DFT results

At the r2SCAN meta-GGA level, La2O3 (R-3m) shows a heat of formation of -3.65 eV atom⁻¹. When La2O3 (P-3m1) is measured, the formation enthalpy is -1794.1 kJ/mol (298 K).

According to r2SCAN meta-GGA, K2MgSbI (P4/nmm) has a heat of formation of -1.11 eV atom⁻¹.

At the r2SCAN meta-GGA level, BiZr2O2 (I4/mmm) shows a heat of formation of -2.37 eV atom⁻¹.

According to r2SCAN+rVV10, RaPb2TeSe2 (No. 63) has a heat of formation of -1.01 eV atom⁻¹.

At the r2SCAN meta-GGA level, Cu2Mo4O13 (P-1) shows a heat of formation of -1.82 eV atom⁻¹.

According to GGA-PBEsol, CsPd2As2 (No. 12) has a heat of formation of -0.51 eV atom⁻¹.

At the r2SCAN meta-GGA level, Y4ScSi3 (I4/mcm) shows a heat of formation of -0.75 eV atom⁻¹.

According to HSE06 hybrid DFT, calcium gallate (No. 33) has a heat of formation of -2.32 eV atom⁻¹.

According to r2SCAN meta-GGA, Li2PO2N (No. 36) has a heat of formation of -2.05 eV atom⁻¹.

According to r2SCAN meta-GGA, Mg2Cu3Ge (P4132) has a heat of formation of -0.19 eV atom⁻¹.

At the r2SCAN+rVV10 level, zirconium ditelluride (No. 186) shows a heat of formation of -1.05 eV atom⁻¹. Measurements on ZrTe2 (P-3m1) find a formation enthalpy of -294.1 kJ/mol (powder, 298.15 K, fluorine combustion calorimetry).

At the r2SCAN meta-GGA level, Zr4Ir4As4H (No. 6) (NSP calculation) shows a heat of formation of -0.86 eV atom⁻¹.

At the r2SCAN+rVV10 level, KCa2Zn2C6Cl (No. 156) shows a heat of formation of -0.48 eV atom⁻¹.

At the HSE06 hybrid DFT level, Sr2Mn2O4Se (No. 62) shows a heat of formation of -2.29 eV atom⁻¹.

According to r2SCAN meta-GGA, NaSr4GdAg6(AsO4)6 (P-1) has a heat of formation of -1.77 eV atom⁻¹.

At the r2SCAN+rVV10 level, K2Sc6Te9 (No. 162) shows a heat of formation of -1.43 eV atom⁻¹.